CuSn2 (Fm-3m, #225)
functional: MS2
remark: doubtful
density of states within about 0.2 eV of the Fermi level: 0.481 states/eV per atom
mean Fermi velocity: 10.89 10⁵ m/s

Ca3AlO (Pm-3m, #221)
functional: SOGGA
bulk modulus: 55 GPa

W2Al (P63/mmc, #194)
functional: HSE06
density of states within about 0.2 eV of the Fermi level: 0.596 states/eV per atom

KSbTe2 (R-3m)
functional: HSE06
volume: 35.6 Å³/atom

VRh (Cmcm)
functional: HSE06
energy of formation: -0.55 eV/atom

SrCu2 (I41/amd, #141)
functional: PET-MAD-S 1.6 (machine-learned potential)
shear modulus (Hill average): 23.61 GPa
Young's modulus (Hill average): 62.02 GPa
elastic constant C11: 82.79 GPa
elastic constant C12: 35.04 GPa
elastic constant C13: 42.95 GPa
elastic constant C33: 94.31 GPa

HfNb3CN3 (Amm2)
functional: PBEsol
density of states within about 0.2 eV of the Fermi level: 0.332 states/eV per atom
shear modulus (Hill average): 174.9 GPa
Young's modulus (Hill average): 440.1 GPa
Poisson's ratio (Hill average): 0.258
longitudinal speed of sound in a polycrystal: 7.423 km/s
transverse speed of sound in a polycrystal: 4.241 km/s

In3GaP3Sb (R3m, #160), uniaxial [1-100] strain of +3%, laterally clamped
functional: PBE0
computed band gap: 1.11 eV

Sn2Si3C3 (Pm), -0.5% biaxial strain in the (100) plane
functional: HSE06
density of states within about 0.2 eV of the Fermi level: 0.159 states/eV per atom
energy relative to the unstrained cell: 0.545 meV/atom
mean in-plane stress, positive in tension: -1.059 GPa

Ca2FeCo3Si2P2 (C2, #5), +1.2% equibiaxial strain in (001)
functional: r2SCAN
density of states within about 0.2 eV of the Fermi level: 0.424 states/eV per atom
energy relative to the unstrained cell: 3.239 meV/atom
mean in-plane stress, positive in tension: 2.946 GPa

CdZn2SSe2 (Cm), +1% uniaxial strain along [100]
functional: HSE06
computed smallest direct gap: 2.086 eV

Al2PAs (R3m, #160)
functional: r2SCAN
energy of formation: -0.68 eV/atom

VGe2 (I4/mmm, #139)
functional: SOGGA11
volume: 15.5 Å³/atom

ZrIr2Ni (P4/mmm, #123)
functional: HSE12s
remark: without LO-TO splitting
top optical phonon: 234 cm-1

TaWSe3S (Pm, #6), +0.75% equibiaxial strain in (001)
functional: r2SCAN
density of states within about 0.2 eV of the Fermi level: 0.451 states/eV per atom

BaWS4 (I41/amd, #141)
functional: HSE06
lowest optical phonon at the zone centre (negative if imaginary): -27.78 cm⁻¹

Y2PtTe (R-3m)
functional: LDA
remark: doubtful: it includes the strain energy of another functional's geometry
energy of formation: -1.25 eV/atom

Ti2VSi3 (Amm2), at 4 GPa
functional: r2SCAN
lattice constant a: 3.541 Å
lattice constant b: 3.716 Å
lattice constant c: 12.32 Å
density: 4.730 g/cm³
mean distance to the nearest neighbour: 2.571 Å
shortest distance from Ti to its first shell of neighbours: 2.567 Å

TiMoGe (I4/mmm)
functional: PBEsol
remark: without LO-TO splitting
top optical phonon: 288 cm-1

PtNi (R-3m, #166), -0.5% equibiaxial strain in (11-20)
functional: r2SCAN
density of states within about 0.2 eV of the Fermi level: 0.625 states/eV per atom
mean Fermi velocity: 5.416 10⁵ m/s
spin polarisation near the Fermi level: -43.78 %
largest spin moment on one atom: 0.979 μB
energy relative to the unstrained cell: 0.849 meV/atom
mean in-plane stress, positive in tension: -2.026 GPa
experiment: unstrained Ni0.5Pt0.5 (alloy, Fm-3m): ordered moment = 0.28 μB (for Ni, magnetic diffuse neutron scattering)

hexagonal ZnS, shear strain of +4.5% between the [0001] and [11-20] directions
functional: Stillinger-Weber (force field)
energy relative to the unstrained cell: 2.750 meV/atom
shear stress: 1.010 GPa

Y3ScO6 (R-3), +1% uniaxial strain along [11-20]
functional: r2SCAN
lowest optical phonon at the zone centre (negative if imaginary): 106.6 cm⁻¹
mean electronic relative permittivity: 3.857
long-wavelength refractive index (mean over directions): 1.964

BN (F-43m, #216)
functional: PBEsol
highest zone-centre vibration of the computed cell: 1151 cm⁻¹

Ge2Sn2S3Se (Cm)
functional: SevenNet-l3i5 (machine-learned potential)
shear modulus (Hill average): 14.11 GPa
Young's modulus (Hill average): 37.00 GPa
Poisson's ratio (Hill average): 0.311
longitudinal speed of sound in a polycrystal: 3.295 km/s
transverse speed of sound in a polycrystal: 1.724 km/s
elastic Debye temperature: 198.0 K

Cu2SnTe3 (Imm2, #44), -0.8% equibiaxial strain in (001)
functional: r2SCAN
lattice constant a: 4.327 Å
lattice constant b: 12.88 Å
lattice constant c: 6.139 Å
density: 6.101 g/cm³
mean distance to the nearest neighbour: 2.604 Å
shortest distance from Te to its first shell of neighbours: 2.565 Å
experiment: Cu2SnTe3 (Imm2): a = 4.274, b = 12.833 Å (powder XRD, on the paper's own axes); unstrained Cu2SnTe3 (phase not stated): density = 6.31 g/cm³ (X-ray)

MgZn4S4Se (Imm2)
functional: optPBE-vdW
mean electron mass: 0.17 m_e

KNaRb2Se2 (P4mm, #99)
functional: TASK
remark: doubtful
hole mass (harmonic mean over directions): 2.303 m_e

Sr2MgAlIn2 (P1, #1)
functional: PBEsol
volume: 28.0 Å³/atom

NaIrTe2 (P63/mmc), +1.5% biaxial strain in the (0001) plane
functional: PBEsol
remark: without LO-TO splitting
top optical phonon: 177 cm-1

MnRh2Al3 (P4/mmm, #123)
functional: PET-OMat-S (machine-learned potential)
volume: 13.3 Å³/atom

Rh (P63/mmc)
functional: TM
volume: 13.8 Å³/atom
experiment: Rh (Fm-3m): volume = 13.75 Å³/atom (diffraction)

BaRaPb2F8 (P4/mmm, #123)
functional: PBEsol
bulk modulus: 67 GPa